PBEsol run on stishovite (silicon dioxide) in P4_2/mnm, phosphorus at the oxygen position, 1 of 16 replaced finished: total spin moment per cell = 0.999 μB, largest on-site spin moment = 0.399 μB
r2SCAN run on niobium monosulfide in P-6m2 finished: unit-cell parameter a = 3.298 Å, c = 3.312 Å, ρ = 6.653 g/cm³, average nearest-neighbor distance ⟨d_NN⟩ = 2.523 Å, min. internuclear distance = 2.523 Å; vs observed: a = 3.32, c = 3.23 Å (WC type, S-poor, in equilibrium with Nb, X-ray powder diffraction)
PBE run on ordered Ge0.5Si2.5N4 in Pm finished: average nearest-neighbor distance around N (CN = 3) = 1.765 Å
PBEsol run on Pt in Fm-3m finished: volume = 15 A^3/atom; vs observed: volume 15.09 Å³/atom (diffraction)
PBEsol run on SnCa2ZnHf4O12 in Immm finished: volume = 13 A^3/atom
PBEsol run on CoPt3Pd8Ni4 in R3m finished: ρ = 13.29 g/cm³, average nearest-neighbor distance ⟨d_NN⟩ = 2.577 Å, unit-cell parameter a = 2.691 Å, c = 103.4 Å, average nearest-neighbor distance around Co (CN = 12) = 2.635 Å, average nearest-neighbor distance around Pt (CN = 12) = 2.734 Å
r2SCAN+D3(BJ) run on ordered Hf0.5Zr0.125Ti0.375S2 in P-3m1 finished: volume = 21 A^3/atom
PBEsol run on Au3Ag in C2/m, neutral silver-site vacancy, supercell size: 36 atoms finished: electronic DOS in a window of about ±0.4 eV centered on the Fermi energy = 0.295 states/eV per atom
HSE06@PBE run on LaYAl2O6 in R32, lead at the aluminum position, 1 of 8 replaced finished: calculated gap between the highest occupied and lowest unoccupied levels = 1.110 eV, total spin moment per cell = 0.999 μB, largest on-site spin moment = 0.241 μB
PBE run on CdZn4STe4 in Imm2 finished: volume = 29 A^3/atom
LDA run on GaAlPSb in R3m, C substituting for P, 1 in 7 finished: electronic DOS in a window of about ±0.4 eV centered on the Fermi energy = 0.119 states/eV per atom
GLLB-SC run on YInSSe2 in R3m finished: average electron effective mass = 0.64 m0
PBEsol run on ScAlN2 in P4/mmm finished: unit-cell parameter a = 3.035 Å, c = 4.311 Å, ρ = 4.180 g/cm³, average nearest-neighbor distance ⟨d_NN⟩ = 2.146 Å, min. internuclear distance = 2.146 Å
PBE run on CoAg in P-6m2, (11-20) surface plane, slab thickness = 5.4 Å finished: vacuum work function = 4.3 eV
GLLB-SC run on Bi3SbSe2Te4 in Cm finished: average electron effective mass = 0.13 m0
r2SCAN run on Mg9Te8S in Cm, dopants close together finished: pair interaction energy (negative = attractive) = -0.008 eV